DFT results

| Compound | Symmetry | Case | Theory | Remark | Result | experiment |
|---|---|---|---|---|---|---|
| ZrRhGa | P-62m | - | r2SCAN | - | lattice parameter along the a axis 7.195 Å; c 3.396 Å | a = 7.214, c = 3.367 Å (X-ray diffraction) |
| Ruddlesden-Popper Sr2TiO4 with 2 Hf for Ti in 4 formula units | - | lowest arrangement found, stress-free, space group P21/c, the ideal Ruddlesden-Popper cell's axes a ≤ b | r²SCAN+rVV10 | not checked against measurements | unit-cell edge length a 3.979 Å; unit cell parameter b 3.979 Å; c 12.614 Å; V/Z 99.85 Å3; average cation–anion–cation bond angle between linked octahedra 176.1 deg | - |